compound, space group, case, observed, method, volume [Å³/atom]
GaAl2As3, Imm2, at 6 GPa, -, PET-OMAD-S+D3(BJ) (machine-learned potential), 20.7
NbTiN, Pmn21, -, -, DFT (PBE), 12.9
GaAlNP, R3m, at 5 GPa, -, DFT (PBE), 15.2
Nb3Mo3Al2, Pmm2, under uniaxial strain of -0.8% in the [100] direction, -, r2SCAN meta-GGA, 16.1
Si5C3, Pm, at 12 GPa, -, DFT (PBEsol), 10.7
Lu2Ni3Si5, Ibam, -, -, PET-OMat-S (machine-learned potential), 14.6
hexagonal Na3Sb, -, -, volume = 29.48 Å³/atom (diffraction), PET-MAD-S 1.6 (machine-learned potential), 29.0
ordered MoS1.5Te0.5, Imm2, biaxially strained by +2.25% in the (010) plane, -, MACE-MPA-0+D3(BJ) (machine-learned potential), 20.1
PdSn, Pnma, biaxially strained by +2% in the (100) plane, unstrained PdSn (Pnma): volume = 18.74 Å³/atom (diffraction), PET-OMat-S (machine-learned potential), 20.2
NbWMo2S8, Pmm2, -3% uniaxial strain along [100], -, PBE+D3(BJ), 17.2
Sb3GaAs4, P3m1, at 2 GPa, -, PET-MAD-S 1.6 (machine-learned potential), 27.9
cubic perovskite RbZnF3, Pm-3m, biaxially strained by +2% in the (110) plane, unstrained RbZnF3 (P63/mmc): volume = 14.50 Å³/atom (diffraction), PET-OMAD-S (machine-learned potential), 14.2